Within r2SCAN+rVV10, Ag2CdGeS4 (Pna21) is found to have a calculated Eg of 1.3 eV. Measurements on it find a band gap of 2.32 eV (UV/vis/NIR diffuse reflectance).
Si2BAs (#122) was studied in evGW0, where its calculated Eg equals 0.8 eV.
Within r2SCAN+D4, TaTe5 (#63) is found to have a calculated Eg of 0.0 eV.
Within r²SCAN, InPt2Ca3 (#227) is found to have a calculated Eg of 0.0 eV.
Within HSE, SnHgAg2SeS3 (#8) is found to have a calculated Eg of 0.8 eV.
Within HSE, Sr24Nb15O64As (#160) is found to have a calculated Eg of 5.8 eV.
Within HSE, TiCu2Te3 (#12) is found to have a calculated Eg of 0.4 eV.
PmS2 (P21/c) was studied in HSE (remark: 4f levels left out), where its calculated Eg equals 1.1 eV.
Within HSE, ScInS3 (I41/amd) is found to have a calculated Eg of 2.4 eV.
Within evGW0, chalcopyrite BeSiP2 is found to have a calculated Eg of 2.2 eV.
Within HSE06 with spin-orbit coupling, Bi3Sb (R3m) is found to have a calculated Eg of 0.0 eV.
Zn3Ni2Si (#227) was studied in r²SCAN, where its calculated Eg equals 0.0 eV.
Within HSE, Hf4ZnN3 (#194) is found to have a calculated Eg of 0.0 eV.
Within r2SCAN+rVV10, In17PtSe27 (#146) is found to have a calculated Eg of 0.0 eV.
Y4O4S3 (#38) was studied in HSE, where its calculated Eg equals 3.1 eV.
Within HSE, rhombohedral tin monotelluride is found to have a calculated Eg of 0.3 eV. Measurements on SnTe (rock-salt, Fm-3m) find a band gap of 0.3 eV (0 K, direct).